Computed values

| crystal | symmetry | system | theory | calculated band gap [eV] | lab value |
|---|---|---|---|---|---|
| Mg4HfGe3O12 | P-1, #2 | - | evGW0@r2SCAN | 5.95 | - |
| Cu2MnZrTe4 | Fmm2, #42 | - | DD-PBE0 | 1.03 | - |
| Sr2Si3Al | P-6m2, #187 | - | HISS | 0.00 | - |
| MoP2 | C2/m, #12 | +3% biaxial strain parallel to (001) | HISS | 0.00 | unstrained MoP2 (orthorhombic Cmc21): band gap = 0 eV (metallic, no gap) |
| Ba2Ca4HfO8 | I4/mmm, #139 | - | HSE | 4.40 | - |
| SrO3 | Aea2, #41 | at 10 gigapascals | HSE | 4.67 | - |
| Be2HgSSe2 | Cmc21 | - | r²SCAN | 2.29 | - |
| MgCoNi2C | P4/mmm, #123 | - | OFR2 | 0.00 | - |
| Hf3SnO8 | I-42m, #121 | - | HSE | 5.49 | - |
| Sb4Al4NAs7 | R3m | - | LDA | 0.00 | - |
| Mg2Cd3ZnSe6 | C222, #21 | - | HSE | 2.24 | - |
| BaCu3O4 | Cmmm, #65 | +2% biaxial strain parallel to (010) | PBEsol+D3(BJ) | 0.00 | - |